{"formula": "WAs2", "sg": "Cmc2_1, orthorhombic", "case": "-1% uniaxial strain parallel to [001]", "xc": "r2SCAN", "atomic volume [Å³/atom]": 17}
{"formula": "C6H12S2", "sg": "P-1, triclinic", "case": "P = 1.5 GPa", "xc": "HSE06+D3", "atomic volume [Å³/atom]": 9}
{"formula": "ZrW2MoC4", "sg": "C2/m", "xc": "PBEsol", "atomic volume [Å³/atom]": 11}
{"formula": "MoSe2", "sg": "P-6m2, hexagonal", "case": "P = 1.5 GPa", "xc": "GFN1-xTB (tight binding)", "remark": "doubtful: it relaxed to a cell whose proportions differ from the given one's by over 8%", "atomic volume [Å³/atom]": 21}
{"formula": "Hf2P3", "sg": "Cmcm", "xc": "r2SCAN", "atomic volume [Å³/atom]": 18}
{"formula": "C18H12N6NiS4", "sg": "P-1", "case": "at 2 GPa", "xc": "rVV10", "atomic volume [Å³/atom]": 11, "lab value": "C18H12N6NiS4 (P-1) at ambient pressure: volume = 12.44 Å³/atom (100 K, diffraction)"}
{"formula": "Nb4W2CoNi", "sg": "R-3m, rhombohedral", "xc": "PBEsol", "atomic volume [Å³/atom]": 15}
{"formula": "MgIrSn2", "sg": "Cmcm, orthorhombic", "case": "-3% uniaxial strain parallel to [001]", "xc": "r2SCAN", "atomic volume [Å³/atom]": 20}